* BaCdSbF (space group #129): PET-MAD-S 1.6 (machine-learned potential) atomic volume 25.9 Å³ per atom; vs observed: volume 25.53 Å³/atom (200 K, diffraction)
* Ta3Co3Ge2Si (space group #174): MACE-MPA-0 (machine-learned potential) atomic volume 13.8 Å³ per atom
* AlB2-type MgB2: PBEsol atomic volume 9.5 Å³ per atom; vs observed: volume 9.68 Å³/atom (diffraction)
* Sr2ZrTiO6 (strontium zirconium titanium oxide) (space group #25): PBE atomic volume 13.6 Å³ per atom
* HfMoSi (space group Pnma): PBE atomic volume 16.7 Å³ per atom
* stannite Cu2ZnGeS4: PBEsol atomic volume 18.2 Å³ per atom
* intermetallic AgCuAl3 (space group #10), +0.5% [100] uniaxial strain: PBEsol atomic volume 16.2 Å³ per atom
* Ruddlesden-Popper Ba2ZrO4 (space group I4/mmm), +1.5% uniaxial strain along [110]: rigid-ion Morse (force field) atomic volume 17.2 Å³ per atom; vs observed: unstrained Ba2ZrO4 (I4/mmm): volume 17.16 Å³/atom (diffraction)